First-principles data

MS-B86bl run on rhombohedral BiFeO₃, +2% biaxial strain in the (10-10) plane, other dimensions held finished: net magnetic moment = 0.00 μB per atom [measured: BiFeO3 (perovskite): saturation moment per atom = 0.01 μB (in a saturating field, 5 K, weak ferromagnetism of canted antiferromagnet, epitaxial film, SQUID magnetometry)]
SCAN run on CuSnBi (space group F4̄3m), at 4.5 GPa finished: computed band gap = 0.00 eV
PET-OMat-S (machine-learned potential) run on NiSi (space group Pmmn), +1.12% shear strain between [001] and [010] (remark: without LO-TO splitting) finished: highest zone-center phonon frequency = 411 cm⁻¹ [measured: NiSi (Pnma): highest zone-centre phonon = 398 cm⁻¹ (film, Raman scattering at room temperature)]
r²SCAN-L run on TaTiC₂ (space group P4/mmm) finished: density of states within about 0.2 eV of the Fermi level = 0.301 states/eV per atom, mean Fermi velocity = 6.812 10⁵ m/s
WC run on Rb₂YH₅ (space group I4mm) finished: formation energy = -0.22 eV per atom
r²SCAN+rVV10 run on Zr6Cr3Ir2Pt (space group Cmmm) finished: formation energy = -0.42 eV per atom
HSE06 hybrid DFT run on MoAs₂ (space group C2/m), +1.6% biaxial strain in the (001) plane, other dimensions held finished: computed band gap = 0.00 eV [measured: unstrained MoAs2 (C2/m): band gap = 0 eV (a metal, no gap)]
HSE06 hybrid DFT run on Zn₃Cd₂HgTe₆ (space group P3m1) finished: volume = 32.1 Å³ per atom
PET-MAD-S 1.6 (machine-learned potential) run on SrInF₆ (space group Fm3̄m) finished: formation energy = -2.86 eV per atom
DFT (PBEsol) run on Co₅Al₄Si (space group P4/mmm) finished: density of states within about 0.2 eV of the Fermi level = 0.546 states/eV per atom, spin polarisation near the Fermi level = 20.36 %, largest spin moment on one atom = 0.462 μB
HSE06 hybrid DFT run on SrMgZnGa₂ (space group I4̄m2), at 1 GPa finished: lowest optical phonon at the zone centre (negative if imaginary) = 94.69 cm⁻¹
HISS+SOC run on Sb₂S₃ (space group P2₁/c) finished: computed smallest direct gap = 2.567 eV [measured: Sb2S3 (Pnma): smallest direct gap = 1.72 eV (single crystal, direct, optical absorption)]
MS-PBEl run on Mg₃BN₃ (space group P4/mmm) finished: mean electron effective mass = 0.27 electron masses
r²SCAN+SOC run on IrRh2Pt (space group I-4m2) finished: volume = 14.2 Å³ per atom
OFR2 run on La₂PtPd (space group Fm3̄m) finished: density of states within about 0.2 eV of the Fermi level = 0.783 states/eV per atom, mean Fermi velocity = 5.221 10⁵ m/s
DFT-LDA run on VTe₂ (space group R3m) finished: net magnetic moment = 0.26 μB per atom
HSE06 hybrid DFT run on ZnAlPS (space group R3m) finished: computed band gap = 3.00 eV
r²SCAN+rVV10 run on Sn3WSSe7 (space group Pm) finished: volume = 24.9 Å³ per atom
DFT-LDA run on TlInZnSiTe₄ (space group I222), +0.5% uniaxial strain along [100] finished: volume = 27.3 Å³ per atom
optB86b-vdW run on NaLiBe₂Bi₂ (space group P3̄m1) finished: formation energy = -0.04 eV per atom
mBEEF run on Cu2In4SbAsTe4 (space group C222) finished: volume = 30.7 Å³ per atom
rev-vdW-DF2 run on BaAu2SiTe3Se (space group Cm), on the lattice of BaAg2SiTe3Se finished: density of states within about 0.2 eV of the Fermi level = 0.056 states/eV per atom
DFT (PBEsol) run on Ca₂VAsO₇ (space group Cm), +1% uniaxial strain along [100], other dimensions held (remark: without LO-TO splitting) finished: highest zone-center phonon frequency = 907 cm⁻¹
r²SCAN+SOC run on Ba₂SrCu₃O₆ (space group C2/m) finished: computed band gap = 0.00 eV
PET-OMAD-S (machine-learned potential) run on PdAu₇ (space group Fm3̄m) (remark: without LO-TO splitting) finished: highest zone-center phonon frequency = 165 cm⁻¹
DFT (PBEsol) run on CuGa₂AsS₂ (space group I4̄m2) finished: formation energy = -0.48 eV per atom
HSE06 hybrid DFT run on YPd₅Te (space group P4/mmm) finished: formation energy = -0.84 eV per atom
SG4 run on Cu₁₀SnGe (space group C2/m), at 6 GPa finished: density of states within about 0.4 eV of the Fermi level = 0.283 states/eV per atom
r2SCAN meta-GGA run on Ca3PdAg2 (space group P4/mmm) (remark: doubtful) finished: density of states within about 0.2 eV of the Fermi level = 0.494 states/eV per atom
PET-OMat-S (machine-learned potential) run on InB₅P₄As₂ (space group P3m1) (remark: doubtful: the cell is unstable against strain in DFT) finished: shear modulus (Hill average) = 31.28 GPa, Young's modulus (Hill average) = 83.36 GPa, elastic constant C11 = 247.4 GPa, elastic constant C12 = 51.78 GPa, elastic constant C13 = 18.50 GPa, elastic constant C33 = 125.2 GPa
DFT (PBEsol) run on BaWF₆ (space group Fm3̄m) finished: lowest optical phonon at the zone centre (negative if imaginary) = 32.05 cm⁻¹
r2SCAN meta-GGA run on NaInTe₂ (space group I4̄2d) finished: mean electron effective mass = 0.24 electron masses